Computed values

Calculations on cubic strontium difluoride in No. 225 with DFT-r2SCAN yield a heat of formation of -4.25 eV/atom. In experiments on it, the formation enthalpy is -290 kcal/mol. Calculations on monoclinic neodymium dititanate in No. 4 with RPBE yield an ε(0) of 43.9. Experiment gives it a static permittivity of 36 (ceramic, microwave). With r2SCAN+D3, we obtain for Heusler SnTiPd2 in No. 225 a heat of formation of -0.63 eV/atom. With PBE0, we obtain for Rb3Ti3O20P5 in No. 29 (on the r2SCAN structure) a calculated energy band gap of 5.12 eV. In the lab, Rb3Ti3O20P5 (Pca21) shows a band gap of 3.54 eV (orthorhombic, UV-Vis diffuse reflectance).